Simulation summary

Crystal  Space group  Case  Functional  Remark  Result  experiment
Fe₃MnY₄Si₄  P-4m2, #115  -  DFT-PBE  -  density of states N(E) averaged over approximately EF ± 0.4 eV 0.967 states/eV per atom; degree of spin polarisation around EF -17.85 %; largest single-site spin moment (m_max) 2.592 μB  -
Zr  Fm-3m  -  MACE-MPA-0 (machine-learned potential)  -  average volume per atom 23 Å3/atom  Zr (Im-3m): volume = 23.72 Å³/atom (diffraction)
PtTiSe₄  P2/m, #10  on the lattice of ZrPtSe4  optB88-vdW  doubtful  density of states N(E) averaged over approximately EF ± 0.2 eV 0.239 states/eV per atom  -
alpha-SnPbF₄  -  -  DFT-HSE06  -  calculated lowest direct bandgap 4.415 eV  SnPbF4 (fluorite, Fm-3m): band gap = 3.5 eV (quenched to room temperature)
PbSnS₂  Fd-3m, #227  -  DFT-PBEsol  -  calculated band-gap energy 0.0 eV  PbSnS2 (Pnma): optical gap = 1.05 eV
Pb  Im-3m, #229  -  PET-OMat-S (machine-learned potential)  -  average volume per atom 32 Å3/atom  Pb (Fm-3m): volume = 30.32 Å³/atom (diffraction)
SnGeSSe  -  nanosheet, +1% biaxial strain in its plane  DFT-PBEsol  doubtful  electron affinity (EA) 3.9 eV  -
LaIn3  Pm-3m  -  MACE-MPA-0 (machine-learned potential)  -  polycrystalline longitudinal sound velocity 3.496 km s⁻¹; speed of sound (shear waves, polycrystal) 2.053 km s⁻¹; θD from the mean sound velocity 224.3 K  Debye temperature = 170 K (AuCu3 type, calorimetric, fit to heat capacity over 7-300 K)